First-principles data

Y3GaCu4O8 (space group C2/m) was studied in GW (G0W0@PBEsol), where its calculated band gap Eg equals 2.53 eV.
In experiments on bulk Li2CdSiS4 (Pmn21), the band gap is 3.76 eV. The (100) surface of Li2CdSiS4 (space group I-4) (5.6 Å film) was studied in HSE, where its calculated band gap Eg equals 3.58 eV.
Within HSE, the (10-10) surface of Ni2Sn (space group P63/mmc) (11.0 Å film) is found to have a calculated band gap Eg of 0.00 eV.
Within HSE, the (100) surface of Fe7Ir (space group I4/mmm) (8.0 Å film) is found to have a calculated band gap Eg of 0.00 eV.
FeCu8 (space group I4/mmm) was studied in EV93 (remark: not the ground state), where its calculated band gap Eg equals 0.00 eV.
Within rVV10, Sc3NiZn2 (space group Cmmm) is found to have a calculated band gap Eg of 0.00 eV.
Within HSEsol, the (110) surface plane of GaSn2Sb (space group I-42d) (6.7 Å thin film) is found to have a calculated band gap Eg of 0.00 eV.
The (11-20) surface plane of CaCu2Al (space group R3m) (8.3 Å thin film) was studied in HSE, where its calculated band gap Eg equals 0.00 eV.
The (0001) surface of Pt6Ga8Si (space group R-3) (10.5 Å film) was studied in HSE, where its calculated band gap Eg equals 0.00 eV.
Within r2SCAN+rVV10, nickel(II) metavanadate (space group C2/c) is found to have a calculated band gap Eg of 2.19 eV.
Within r2SCAN0, Ga2NP (space group P1) is found to have a calculated band gap Eg of 1.97 eV.
A (110)-oriented slab of Pd2Au8Ag (around 8 Å in thickness, indices relative to the ordered structure's axes) was studied in HSE, where its calculated band gap Eg equals 0.00 eV.
A sheet of MnRuSe2 (space group P-4m2) (1 layer) was studied in HSE06+D3(BJ) (remark: doubtful), where its calculated band gap Eg equals 0.00 eV.
The (100) surface plane of TaRh2Zn (space group I4/mmm) (10.2 Å thin film) was studied in r²SCAN, where its calculated band gap Eg equals 0.00 eV.
Within HSE, the (001) surface plane of LiBaGaP2 (space group C2/m) (8.3 Å thin film) is found to have a calculated band gap Eg of 1.41 eV.
The (11-20) surface of ScAuGa (space group P63/mmc) (6.6 Å film) was studied in r²SCAN, where its calculated band gap Eg equals 0.00 eV.
A (100) film of PdPb2 (about 14 Å thick, with Ge for the outermost Pb) was studied in r2SCAN+SOC, where its calculated band gap Eg equals 0.00 eV.
Within GGA-PBEsol, KRb3Cd2Cl4Br4 (space group Amm2) is found to have a calculated band gap Eg of 2.83 eV.
The (101) surface plane of Hf5N4 (space group I4/m) (11.5 Å thin film) was studied in HSE, where its calculated band gap Eg equals 0.00 eV.
LaRhSn2 (space group P21/m) was studied in HSE, where its calculated band gap Eg equals 0.00 eV.
The (010) surface of Ga3NPAs (space group Imm2) (5.5 Å film) was studied in r²SCAN, where its calculated band gap Eg equals 0.25 eV.
Within HSEsol, the (010) surface plane of In3Al2P3Sb2 (space group Cm) (4.2 Å thin film) is found to have a calculated band gap Eg of 2.30 eV.
Within r²SCAN, a two-dimensional crystal of Nb5Se2 (space group I4/mmm) (2 ML) is found to have a calculated band gap Eg of 0.00 eV.
Experimentally, KLaS2 (R-3m) has an optical gap of 3.82 eV (at room temperature, from the photoluminescence excitation spectrum, on a lightly Eu-doped single crystal). Within GW (G0W0@r2SCAN), the (11-20) surface of KLaS2 (space group R-3m) (6.4 Å film) is found to have a calculated band gap Eg of 4.17 eV.
Experimentally, BaNb2O6 (C2221) has a band gap of 3.84 eV (powder, diffuse reflectance). Within r²SCAN, barium metaniobate (space group Pbam) is found to have a calculated band gap Eg of 3.06 eV.
When Si (P63/mmc) is measured, the band gap is 1.2 eV (4-layer polytype, optical transmission). Within r²SCAN, lonsdaleite elemental silicon is found to have a calculated band gap Eg of 0.62 eV.
Within rev-vdW-DF2, In2GaPBi2 (space group F222) is found to have a calculated band gap Eg of 0.00 eV.
A (010) film of TaW2Mo (about 11 Å thick (on the ordered crystal's own axes)) was studied in r²SCAN, where its calculated band gap Eg equals 0.00 eV.
Ta4C2Se3S (space group Pm) was studied in r²SCAN, where its calculated band gap Eg equals 0.00 eV.
ScGaO3 (space group P63/mmc) was studied in r2SCAN+rVV10, where its calculated band gap Eg equals 2.75 eV.
Within HSE, ScFeSi (space group I4/mmm) is found to have a calculated band gap Eg of 0.00 eV.
Within r²SCAN, γ′-Pt3Al is found to have a calculated band gap Eg of 0.00 eV.